First-principles data

| compound | space group | system | method | remark | ω_max(Γ) [cm^-1] | measured |
|---|---|---|---|---|---|---|
| Sc₂AlY₃N₆ | #10 | - | PET-OMat-S (machine-learned potential) | without LO-TO splitting | 618 | - |
| hexagonal MoP | - | +1% (10-10) biaxial strain | SevenNet-l3i5 (machine-learned potential) | without LO-TO splitting | 365 | unstrained MoP (P-6m2): highest zone-centre phonon 409 cm⁻¹ (single crystal, Raman at room temperature) |
| tetragonal rutile SnO₂ | - | uniaxially strained by +1.5% along [100] | rigid-ion Morse (force field) | without LO-TO splitting | 849 | unstrained SnO2 (rutile, P42/mnm): highest zone-centre phonon 782 cm⁻¹ (single crystal, B2g, Raman active) |
| BaCaPI | #25 | - | PET-OMAD-S (machine-learned potential) | without LO-TO splitting | 286 | - |